DFT results

When Ni2Co3 (space group R-3m) is calculated with PBEsol, the atomic volume is 10.4 Å³ per atom. We ran r²SCAN-L on an Ir-on-Rh substitution (4-fold site) in Rh5MnSe8 (space group I-4m2) (1 in 10) (remark: doubtful) and found that its average DOS within approximately ±0.4 eV of the Fermi level is 0.451 states/eV per atom, its spin polarisation of the electronic states near the Fermi level is 8.89 %, its net spin magnetization integrated over the cell is 4.235 μB and its maximum site-projected spin moment is 3.601 μB. We ran MS-B86bl on a neutral missing O atom (site 3 of 3) in TaZrSr2O6 (space group P-1) (30-atom cell, from the pure elements) (remark: doubtful: it includes the strain energy of another functional's geometry) and found that its ΔEf is 6.21 eV. We ran r2SCAN on a Sn-on-Al substitution (next to 4 Sb) in Al3In4As2Sb5 (space group Cm) (1 in 9) and found that its substitutional energy is 1.08 eV. When a (11-20)-oriented Ni3Ba surface (space group R-3m) (8.1 Å film) is calculated with HSE06 (remark: doubtful: the cells may be in different spin or electronic states, so their differences needn't come from the stated change), the workfunction is 2.74 eV. We ran PET-OMat-S (machine-learned potential) on a neutral missing Se atom (site 2 of 3) in ordered Ga2Se1.5Te1.5 (space group Cm) (30-atom cell, from the pure elements) and found that its ΔEf is 1.93 eV. When a neutral Te vacancy (site 2 of 4) in a sheet of Sb6SeTe8 (30-atom cell) is calculated with r2SCAN, the vertical distance between the top and bottom atoms is 7.423 angstrom, the mean outward relaxation of the nearest neighbours around the defect is -0.154 angstrom and the maximum host-atom displacement Δr_max is 0.524 angstrom. We ran MACE-MPA-0 (machine-learned potential) on Au3Cu2In (space group Cmmm) and found that its E_f is -0.07 eV per atom. When Rh3Ir2 (space group P21/m) is calculated with r²SCAN+SOC, the average DOS within approximately ±0.2 eV of the Fermi level is 1.092 states/eV per atom. We ran HSE06 on a (001)-oriented NbCa2N3 surface (space group C2/c) (5.3 Å film) and found that its ionization potential (IP) is 3.98 eV. When a neutral missing Mg atom in La2MgSi2 (space group P4/mbm) (30-atom cell) is calculated with OFR2, the average DOS within approximately ±0.4 eV of the Fermi level is 0.495 states/eV per atom. We ran HSE06 on a (100)-oriented Bi3La surface (space group I4/mmm) (9.4 Å film) and found that its workfunction is 3.69 eV. We ran PBEsol on a (101)-oriented Sc2Sr2BaO6 surface (space group I4/mmm) (8.0 Å film) and found that its surface energy per unit area is 0.69 J/m2. When a (110)-oriented PdPt8 surface (space group I4/mmm) (5.9 Å film) is calculated with r²SCAN+SOC (remark: doubtful: it includes the strain energy of another functional's geometry), the surface energy per unit area is 2.06 J/m2. When a (010)-oriented In5Ag surface (space group Cmmm) (6.5 Å film) is calculated with HSE06 (remark: doubtful: it includes the strain energy of another functional's geometry), the surface energy per unit area is 0.40 J/m2. When a (001) surface slab of Ir3FeRu (about 10 Å thick (on the ordered crystal's own axes), with Pd for the outermost Ir) is calculated with PBEsol, the average DOS within approximately ±0.2 eV of the Fermi level is 1.252 states/eV per atom, the spin polarisation of the electronic states near the Fermi level is 7.98 % and the maximum site-projected spin moment is 2.025 μB. When Al3PdRh2Zr3 (space group P31m) is calculated with PBEsol, the average DOS within approximately ±0.4 eV of the Fermi level is 0.498 states/eV per atom. When a (10-10)-oriented D019 InTi3 surface (space group P63/mmc) (10.1 Å film) is calculated with r2SCAN, the surface energy per unit area is 1.81 J/m2. When ordered PbS0.5Se0.5 (space group P4/nmm) is calculated with r²SCAN+SOC, the atomic volume is 27.9 Å³ per atom. When a sheet of NbS2 (space group P-6m2) (4 layers) is calculated with HSE06+D3(BJ), the calculated electronic band gap is 0.00 eV. Experiment gives bulk NbS2 (P63/mmc) a band gap of 0 eV (a metal, no gap). We ran PET-OMAD-S (machine-learned potential) on HgCdSeTe (space group Cm) and found that its E_f is -0.30 eV per atom. When La3Sb (space group Pm-3m) is calculated with r2SCAN, the calculated electronic band gap is 0.00 eV. When an Al-on-Sn substitution in stannite SnHgCu2S4 (1 in 4) is calculated with r2SCAN, the lattice constant a is 5.540 angstrom, the c-axis lattice parameter is 10.91 angstrom, the ⟨d⟩ from the doped site to its 4 NNs is 2.271 angstrom and the volume change per atom is -1.931 %. When Ca5MgZn2 (space group Fmmm) is calculated with LDA, the average DOS within approximately ±0.4 eV of the Fermi level is 1.006 states/eV per atom. When a 2D sheet of MgTe (space group R-3m) (1 layer) is calculated with r²SCAN+D3(BJ), the energy of cleavage is 0.21 J/m2. When In substituting for Ga (4-fold site) in YRh2Ga2 (space group Cmme) (1 in 12) is calculated with HSE06, the substitutional energy is 0.65 eV. When As14AuTe20 (space group R3) is calculated with r²SCAN+rVV10, the lattice constant a is 10.77 angstrom and the c-axis lattice parameter is 28.86 angstrom. We ran SCAN+rVV10 on a (100)-oriented Cu2Y2Mg surface (space group P4/mbm) (7.6 Å film) and found that its workfunction is 3.40 eV. When the (100) surface of Ta10W (space group C2/m) (11.7 Å film) is calculated with HSE06, the calculated electronic band gap is 0.00 eV. When Pb3Cu2MnSc3 (space group Amm2) is calculated with vdW-DF, the net spin moment is 0.43 μB per atom. When Al3Y2 (space group Cmcm) is calculated with PBEsol, the average DOS within approximately ±0.4 eV of the Fermi level is 0.657 states/eV per atom. When Sb substituting for Ti in TiMoSSe3 (space group P-6m2) (1 in 6) is calculated with rev-vdW-DF2, the substitutional energy is 4.02 eV.